First-principles data

SevenNet-l3i5 (machine-learned potential) run on KLiTa2O6 (R3) finished: average volume per atom = 13 Å3/atom
PW91 run on TaNbRu2 (I4/mmm), at 10 GPa finished: density of electronic states g(E) within roughly 0.2 eV on either side of the Fermi level = 1.070 states/eV per atom, ⟨v_F⟩ = 4.219 10⁵ m/s
PBE+D3(BJ) run on HfSnSe4 (P-3m1), at 1.5 GPa finished: lattice parameter a = 3.744 angstrom, c-axis length = 11.86 angstrom, mass density = 7.072 g cm⁻³, average nearest-neighbour interatomic distance = 2.683 angstrom, distance from hafnium to the closest atom in its first coordination shell = 2.672 angstrom, longest Hf–neighbour distance in the first coordination sphere = 2.672 angstrom
DFT-PBEsol run on B4AlNAs4 (R3m), on the lattice of B4AlNP4 finished: lowest zone-center optical phonon frequency (negative if imaginary) = 78.50 cm-1
HSE06@PBE run on GaBi3Al4O12 (R3) finished: theoretical smallest direct gap = 3.887 eV
DFT-PBEsol run on WO3 (P-421m) finished: theoretical smallest direct gap = 1.187 eV [experiment: WO3 (P21/c): smallest direct gap 3.5 eV (direct optical gap, photoelectrochemical)]
PET-OMat-S (machine-learned potential) run on Co2NiSn6 (P-3m1) finished: arithmetic mean of the Voigt and Reuss shear moduli = 33.06 GPa, isotropic Young's modulus in the Voigt–Reuss–Hill (VRH) scheme = 88.14 GPa, elastic tensor component C11 = 129.3 GPa, elastic tensor component C12 = 64.81 GPa, elastic tensor component C13 = 70.16 GPa, elastic tensor component C33 = 123.2 GPa
MACE-MPA-0 (machine-learned potential) run on Al3PAsBi (Imm2) finished: lowest zone-center optical phonon frequency (negative if imaginary) = 67.32 cm-1
DFT-PBE run on CdHgSe2 (Pmn21) (remark: doubtful) finished: arithmetic mean of the Voigt and Reuss shear moduli = 13.00 GPa, isotropic Young's modulus in the Voigt–Reuss–Hill (VRH) scheme = 35.44 GPa, ν (Hill average) = 0.363, isotropic aggregate V_P = 3.062 km s⁻¹, transverse elastic wave velocity in the polycrystal = 1.418 km s⁻¹, Debye temperature Θ_D from the average sound velocity = 152.6 K
rev-vdW-DF2 run on nickelous oxide (P4/nmm) finished: mass density = 5.982 g cm⁻³, average nearest-neighbour interatomic distance = 1.902 angstrom, lattice parameter a = 3.718 angstrom, c-axis length = 2.999 angstrom, average distance from the Ni site to its 4 nearest neighbors = 1.902 angstrom [experiment: NiO (fcc, Fm-3m): density 6.72 g/cm³]
PET-OMAD-S (machine-learned potential) run on YSc2Al3N6 (C2/m) (remark: without LO-TO splitting) finished: ω_max(Γ) = 729 cm-1
PET-OMat-S (machine-learned potential) run on Cs2Co3N2S (P6/mmm) finished: lowest zone-center optical phonon frequency (negative if imaginary) = -237.1 cm-1
CHGNet 0.3.0 (machine-learned potential) run on InGaPSb (Pmm2), +2% biaxial strain in the (001) plane (remark: doubtful: it relaxed to a cell whose proportions differ from the given one's by over 8%; without LO-TO splitting) finished: ω_max(Γ) = 198 cm-1
PBE+D3(BJ) run on rhombohedral diantimony triselenide finished: lattice parameter a = 4.024 angstrom, c-axis length = 28.09 angstrom, mass density = 6.075 g cm⁻³, average nearest-neighbour interatomic distance = 2.836 angstrom [experiment: Sb2Se3 (R-3m): a = 4.02 Å (film, 15 nm, RHEED); Sb2Se3 (orthorhombic, Pnma): density 5.81 g/cm³]
PET-OMat-S (machine-learned potential) run on HfMoCN (P3m1), +1.5% biaxial strain in the (0001) plane finished: average volume per atom = 11 Å3/atom
WC run on NaNbO3 (R3c) finished: average volume per atom = 12 Å3/atom [experiment: volume 11.93 Å³/atom (84 K, diffraction)]